Calculated properties

According to PBE, the Au-Cu-In compound Au2CuIn3 in No. 164 (remark: doubtful) has a lattice constant c of 16.46 Å.
According to SCAN, the hafnium ruthenium iridium oxide HfRu2IrO8 in No. 12 has a theoretical band gap of 0.00 eV.
At the PBE0 level, ordered Sc0.5Ga0.5N in No. 156 (in the ScAlN2 lattice) shows a theoretical band gap of 4.20 eV.
At the PBE level, Hf2SSe2Te in No. 156 (P3m1-type order, 10% pairs of dissimilar atoms) shows a density of states within about 0.4 eV of the Fermi level of 0.155 states/eV per atom.
At the AM05 level, the copper cadmium zinc oxide Cu2CdZnO4 in No. 123 (remark: without LO-TO splitting) shows a highest zone-center phonon of 582 cm⁻¹.
According to PBE, TlSbGe2N4 in I-4 has a density of states within about 0.2 eV of the Fermi level of 0.465 states/eV per atom.
According to Stillinger-Weber (force field), CdHgSSe in No. 156 ((0001) plane strained biaxially by -3%, remaining dimensions unchanged) has an energy relative to the unstrained cell of 22.09 meV/atom and a mean in-plane stress, positive in tension of -4.710 GPa.
According to PBE, NbP in I41md (+3% uniaxial strain along [001], other dimensions held) has a mean distance to the nearest neighbour of 2.562 Å, a shortest distance from Nb to its first shell of neighbours of 2.562 Å and a longest distance from Nb to its first shell of neighbours of 2.572 Å.
At the GFN1-xTB (tight binding) level, SiGe in R-3m (+3% biaxial strain in the (10-10) plane) shows a volume of 24.0 Å³ per atom.
At the r2SCAN level, tetragonal K2SnCl6 in No. 128 shows an energy relative to the Fm-3m structure of -4.60 meV/atom.
At the PET-OMat-S (machine-learned potential) level, PtPdSi2 in Pmc21 shows a formation energy of -0.60 eV per atom.
At the rSCAN level, the Mn-Co-Ni compound Mn3Co3Ni2 in No. 99 shows a magnetic moment of 2.15 μB per atom.
In the lab, unstrained CuRh2O4 (I41/amd) shows a volume of 10.76 Å³/atom (295 K, diffraction). At the PET-OMat-S (machine-learned potential) level, cubic CuRh2O4 (uniaxial [110] strain of +1.5%) shows a volume of 11.3 Å³ per atom.
According to MACE-MPA-0 (machine-learned potential), CuBiOTe in P4/nmm (+0.5% biaxial strain in the (001) plane) has a volume of 20.1 Å³ per atom.
According to PBEsol, the aluminum indium gallium oxide AlInGa2O6 in No. 164 (+0.5% (0001) biaxial strain) has a strain normal to the (0001) plane of -0.409 %.
At the PBE level, La2TiRuO6 in P4/mmm shows a density of states within about 0.2 eV of the Fermi level of 0.282 states/eV per atom.